Q: What does r2SCAN give for FeAs [I41md]?
A: The mean atomic volume is 14.8 A^3/atom.
Experiment gives FeAs (Pnma) a volume of 13.81 Å³/atom (diffraction).

Task: estimate the r2SCAN result for MoClI3 [P63mc].
Answer: magnetic moment per atom 0.40 μ_B/atom

Q: What does r2SCAN give for Cu2HgSiO4 [Pmn21]?
A: The lattice parameter along the a axis is 6.488 Å, the b is 5.174 Å, the c is 5.720 Å, the density is 7.261 g/cm3, the mean distance to the closest neighbouring atom is 1.805 Å and the min. Cu–1NN distance is 1.965 Å.

Task: estimate the HSE06 result for Mn2As2O7 [C2/m] (spins alternating (001) planes) (remark: doubtful: it includes the strain energy of another functional's geometry).
Answer: energy relative to the FM-initialized state -2.54 meV per Mn atom

Q: What does r2SCAN give for ScBiRu2O6 [C2/m]?
A: The lattice parameter along the a axis is 5.049 Å, the b is 6.178 Å, the c is 7.630 Å, the density is 7.785 g/cm3, the mean distance to the closest neighbouring atom is 2.055 Å and the conventional unit cell angle β is 98.25 deg.

Task: estimate the Stillinger-Weber (force field) result for Cd2SeTe [P-4m2] (+1% strain applied along the [100] axis).
Answer: lowest zone-center optical phonon frequency (negative if imaginary) 87.93 1/cm

Q: What does r2SCAN-L give for V5Ru3 [P4/mmm]?
A: The calculated electronic band gap is 0.00 eV.

Task: estimate the MACE-MPA-0 (machine-learned potential) result for BaCa2CuSnSiO8 [P3].
Answer: formation enthalpy -2.35 eV/atom